Crystal, Space group, System, Theory, Remark, Result, observed
SnCl4, P2/c, +2.4% biaxial strain in the (001) plane, r2SCAN+D3(BJ), doubtful, effective mass of electrons 0.89 m₀, -
TaTiSi4, Amm2, -, GGA-PBEsol, -, ΔHf -0.51 eV per atom, -
hexagonal tungsten trioxide, No. 191, -, r²SCAN, -, atomic volume 14.9 Å^3/atom, volume = 14.99 Å³/atom (diffraction)
LiZn₂O₃, No. 15, -1.6% [010] uniaxial strain, GGA-PBEsol, -, atomic volume 9.1 Å^3/atom, -
Ge2Si, Fm-3m, on the lattice of Ni2Si, PET-OMat-S (machine-learned potential), without LO-TO splitting, ω_max(Γ) 461 cm^-1, -
ordered Hg₀.₃₇₅Zn₀.₆₂₅O, No. 6, -, GGA-PBE, -, atomic volume 14.3 Å^3/atom, -
ordered GaP₀.₂₅As₀.₇₅, No. 7, "(010) biaxial strain, ε = +3%", r²SCAN, -, effective mass of electrons 0.05 m₀, "GaP0.25As0.75 (alloy, F-43m): electron mass = 0.15 m_e (5.7e+18 carriers per cm³, 300 K, n-type, reflectivity and Faraday rotation)"
ordered Sc₀.₂₅In₀.₂₅Al₀.₂₅Ga₀.₂₅N, No. 10, -, GGA-PBEsol, -, lattice constant a 5.326 Å; lattice constant b 3.087 Å; c 5.365 Å; density 6.243 g/cm³; average nearest-neighbour interatomic distance 2.134 Å; cell angle beta (conventional cell) 109.5 °, -